Calculated properties

Cs2Sn2Cl3I3 (Pmmm, orthorhombic) / PBE / average volume per atom: 43.1 Å3/atom
Y4MgZnSe8 (F-43m), at 0.5 GPa / MACE-MPA-0 (machine-learned potential) / average volume per atom: 27.9 Å3/atom
hexagonal close-packed niobium / PET-OMAD-S (machine-learned potential) / average volume per atom: 18.0 Å3/atom; vs experiment: Nb (Im-3m): volume 18.56 Å³/atom (diffraction)
Sr3CdIrO6 (R-3c, rhombohedral), -0.8% isotropic strain within the (0001) plane / LDA / average volume per atom: 13.3 Å3/atom
BaFe2ZrO6 (R3, rhombohedral) / PET-OMat-S (machine-learned potential) / average volume per atom: 12.9 Å3/atom
TaMoP2Cl2 (P-6m2, hexagonal), at 1 gigapascals / PBE+D3(BJ) / average volume per atom: 17.0 Å3/atom
γ-In2Se3 (P61) / PET-MAD-S 1.6 (machine-learned potential) / average volume per atom: 29.6 Å3/atom; vs experiment: volume 28.22 Å³/atom (diffraction)
In2Al3P4As (R3m, rhombohedral) / r2SCAN / average volume per atom: 23.0 Å3/atom